Computed values

According to CHGNet 0.3.0 (machine-learned potential), cubic Laves phase TaCo₂ has a volume of 12.7 Å³/atom. As measured, it has a volume of 12.59 Å³/atom (diffraction).
According to GGA-PBE, YGa₃InN₅ (space group Imm2, no. 44) has a volume of 11.6 Å³/atom.
At the DFT-LDA level, PtCuAl2 (space group P2/m) (+1.5% biaxial strain in the (001) plane) shows a volume of 13.9 Å³/atom.
At the MACE-MPA-0 (machine-learned potential) level, IrMoO5 (space group Amm2) shows a volume of 13.6 Å³/atom.